Simulation summary

With HISS, we obtain for thallium bismuth sulfide (TlBiS₂) (R3m, #160) (on the lattice of TlBiSe2) a calculated bandgap energy of 1.73 eV. In the lab, unstrained TlBiS2 (R-3m) shows a band gap of 0.4 eV. With MACE-MPA-0 (machine-learned potential), we obtain for TaMoCuPt (Pmmm, #47) an atomic volume of 15.1 Å3/atom. With r2SCAN+D3(BJ), we obtain for CsI2 (C2/m) (+1% biaxial strain in the (100) plane) a calculated smallest direct gap of 1.911 eV. Calculations on TaWNb2C4 (Pmm2) with DFT (PBEsol) yield an atomic volume of 11.0 Å3/atom. Calculations on AgGeP₂ (I-42d, #122) with MACE-MPA-0 (machine-learned potential) yield an atomic volume of 21.4 Å3/atom. Calculations on CaBiO₂I (I4mm, #107) with DFT (PBEsol) yield a calculated smallest direct gap of 2.351 eV. Calculations on In₂SnS (I-42d, #122) (+0.75% uniaxial strain along [110]) with DFT (r2SCAN) (remark: without LO-TO splitting) yield a top zone-centre optical mode of 223 cm⁻¹. With r2SCAN+SOC, we obtain for AuCu₅Al₂ (I4/mmm, #139) an atomic volume of 12.9 Å3/atom. With hybrid DFT (HSE06), we obtain for IrSiS (P21/c) a calculated bandgap energy of 1.85 eV. Calculations on MgCoGe (P4/nmm) (+0.75% biaxial strain in the (001) plane) with HISS (remark: without LO-TO splitting) yield a top zone-centre optical mode of 312 cm⁻¹. Calculations on ZrHf₃C₄ (Cmmm, #65) with DFT (r2SCAN) yield a calculated bandgap energy of 0.00 eV. Calculations on In₂Al₃P₅ (I-4m2, #119) (at 2 GPa) with PBE0 yield a calculated bandgap energy of 2.71 eV. With DFT (PBEsol), we obtain for ZrTi₃Ag₄ (P4mm, #99) a B0 of 129 GPa. Calculations on WMoRuNi (Pmm2) with DFT (LDA) yield an atomic volume of 13.4 Å3/atom. Calculations on TaRhAuMn (I-4m2) with hybrid DFT (HSE06) yield an atomic volume of 15.7 Å3/atom. Calculations on TiTaHfAl₅ (P4/mmm, #123) with hybrid DFT (HSE06) yield a calculated bandgap energy of 0.00 eV. Calculations on Sr₄IrAu (P4/mmm, #123) with HSEsol yield a DOS within ~0.4 eV of EF of 0.261 states/eV per atom. Calculations on hexagonal cadmium selenide (+1% biaxial strain in the (10-10) plane) with PET-OMat-S (machine-learned potential) yield an atomic volume of 30.2 Å3/atom. Experimentally, unstrained CdSe (P63mc) has a volume of 28.05 Å³/atom (diffraction). With optB88-vdW, we obtain for Si₄GeC₃ (P-43m, #215) (-1.6% biaxial strain in the (001) plane) a DOS within ~0.2 eV of EF of 0.119 states/eV per atom, a strain energy of 6.569 meV per atom and an average in-plane stress (σxx + σyy)/2 (tensile > 0) of -5.135 GPa. Calculations on antiperovskite Sc₃InN (-3% uniaxial strain along [111]) with r2SCAN+D3(BJ) yield an atomic volume of 17.1 Å3/atom. As measured, unstrained Sc3InN (Pm-3m) has a volume of 17.60 Å³/atom (diffraction). Calculations on Cs₂MoOF₅ (I4mm, #107) with DFT (PBEsol) yield a B0 of 15 GPa. Calculations on La₂LiCuZn₄ (Amm2, #38) with hybrid DFT (HSE06) yield a calculated bandgap energy of 0.00 eV. With DFT (PBEsol), we obtain for GeSi₇ (P-4m2, #115) (+3% biaxial strain in the (001) plane) a strain energy of 17.39 meV per atom and an average in-plane stress (σxx + σyy)/2 (tensile > 0) of 4.297 GPa. Calculations on RhAgCu₄ (P4/mmm, #123) with HISS yield a calculated bandgap energy of 0.00 eV.